Calculated properties

formula	symmetry	case	lab value	theory	remark	result
galaxite (manganese aluminate)	-	-	-	PBEsol+U+SOC	not the ground state	calculated bandgap energy 2.83 eV
monoclinic potassium tantalate	C2/c	(110) slab, d_slab = 7.8 Å	bulk KTaO3 (Pm-3m): smallest direct gap = 4.15 eV (295 K, spectroscopic ellipsometry)	HLE17	-	calculated minimum direct energy gap 3.508 eV
cubic calcium nitride fluoride	Fd-3m	(001) slab, d_slab = 9.9 Å	-	HSE06	-	electron affinity 1.30 eV
SrCa2In2Ge	Cmcm	(010) surface, 11.7 Å film	-	HISS	-	E_vac − EF 2.78 eV
HfZr2N	Immm	(010) surface, 6.6 Å film	-	LDA	-	average DOS within approximately ±0.2 eV of the Fermi level 0.711 states/eV per atom
AgAl	P3m1	Zn substituting for Al (site 1 of 3), 3.7% Zn	-	mBEEF	-	average DOS within approximately ±0.4 eV of the Fermi level 0.290 states/eV per atom
tetragonal CrPt6Au	P4/mmm	-	-	PBEsol+DMFT	-	largest screened d-shell local moment in the paramagnetic phase 3.335 μB; largest instantaneous d-electron local moment 3.618 μB
trigonal ordered Cs0.5K0.5CdSb	P-3m1	(11-20) slab, d_slab = 7.2 Å	-	r2SCAN+SOC	-	specific surface energy 0.40 J/m²
ZnGeO3	Pnma	Cu substituting for Ge, 1 in 8	-	PBEsol	-	substitutional energy 5.06 eV
monoclinic Y2VIrRh2	C2/m	-	-	PBEsol+DMFT	-	largest screened d-shell local moment in the paramagnetic phase 0.321 μB; largest instantaneous d-electron local moment 1.901 μB; quasiparticle mass enhancement 1.202
orthorhombic MgY6Ru5	Immm	(001) slab, d_slab = 7.2 Å	-	PBEsol	-	calculated bandgap energy 0.00 eV
Nb2Au3	I4/mmm	-	-	r²SCAN	without LO-TO splitting	ω_max(Γ) 200 cm⁻¹
CaP4	P21/c	(010) surface, 5.2 Å film	-	BLYP	doubtful: it includes the strain energy of another functional's geometry	specific surface energy 0.53 J/m²
LaFeSi3	I4mm	(100) surface, 4.1 Å film	-	HSE06	-	average DOS within approximately ±0.2 eV of the Fermi level 0.174 states/eV per atom; electron spin polarization in an energy window around EF -9.79 %; maximum local spin moment 2.909 μB
TiTaNbIr	F-43m	neutral Ta vacancy, 32-atom cell	-	r2SCAN-L	-	average DOS within approximately ±0.4 eV of the Fermi level 0.856 states/eV per atom
tetragonal Y2Au2Bi	P4/mbm	(100) slab, d_slab = 7.9 Å	-	HSE06	-	calculated bandgap energy 0.00 eV
tetragonal MgSn3	I4/mmm	bismuth-for-tin substitution (site 2 of 2), 1 out of 24	-	r²SCAN	-	average DOS within approximately ±0.4 eV of the Fermi level 0.473 states/eV per atom
trigonal W2MoSiC4	P3m1	neutral silicon on the molybdenum site, 32-atom supercell, referenced to the pure elements	-	PBEsol	-	ΔEf -0.22 eV
tetragonal Zr5TaSi4	P4/m	neutral silicon self-interstitial, 30-atom host supercell	-	r²SCAN	-	average DOS within approximately ±0.4 eV of the Fermi level 0.474 states/eV per atom
Rb2KAu3Bi2	R-3m	neutral Au vacancy, 32-atom cell, from the pure elements	-	HSE06	doubtful: it includes the strain energy of another functional's geometry	ΔEf 1.00 eV
alpha-V2O5	Pmmn	Mg substituting for V, 12.5% Mg	undoped V2O5 (Pmmn): band gap = 2.3 eV	PBEsol	doubtful: the cell's symmetry or starting geometry may have kept it from a lower structure	calculated widest gap in the density of states around EF 0.656 eV; calculated gap between the highest occupied and lowest unoccupied levels 0.201 eV
tetragonal CaLaY2Ru	P4/mmm	neutral lanthanum vacancy, 30-atom host supercell	-	r²SCAN	-	mean outward relaxation of the nearest neighbours around the defect -0.514 angstrom; maximum host-atom displacement 1.083 angstrom
rhombohedral MgAl10O16	R3m	neutral magnesium on the aluminum site (site 3 of 6), 27-atom host supercell	-	LAK	-	total spin moment per cell 1 μB; maximum local spin moment 0.123 μB
cubic Rb2NaAsF6	Fm-3m	neutral arsenic vacancy, 40-atom supercell, referenced to the pure elements	-	MACE-MPA-0+D3(BJ) (machine-learned potential)	doubtful	ΔEf 5.80 eV
tetragonal Mg2Pd9Au	P4/mmm	neutral magnesium on the palladium site (site 1 of 4), 24-atom host supercell	-	rev-vdW-DF2	-	average DOS within approximately ±0.4 eV of the Fermi level 0.781 states/eV per atom
trigonal Mg2Pd4In3	P-3m1	(11-20) slab, d_slab = 6.8 Å	-	r²SCAN	-	average DOS within approximately ±0.2 eV of the Fermi level 0.387 states/eV per atom
monoclinic Ba2Ir2BGe2	C2/m	(010) slab, d_slab = 6.4 Å	-	HSE06	-	average DOS within approximately ±0.2 eV of the Fermi level 0.295 states/eV per atom
trigonal V3Mo2Cr4	P-3m1	-	-	r²SCAN	-	formation energy per atom 0.05 eV/atom
hexagonal LiSrP	P63/mmc	(11-20) slab, d_slab = 10.9 Å	-	AM05	doubtful: it includes the strain energy of another functional's geometry	specific surface energy 0.97 J/m²
orthorhombic ordered Sc0.625In0.375N	Fmm2	-	-	DD-RSH-CAM	-	calculated widest gap in the density of states around EF 2.809 eV; calculated gap between the highest occupied and lowest unoccupied levels 2.809 eV
hexagonal Os2B3	P63/mmc	-	-	r2SCAN+SOC	-	average DOS within approximately ±0.2 eV of the Fermi level 0.152 states/eV per atom
tetragonal TiNi2Cu	P4/mmm	(110) slab, d_slab = 10.7 Å	-	HSE12	doubtful: it includes the strain energy of another functional's geometry	specific surface energy 1.85 J/m²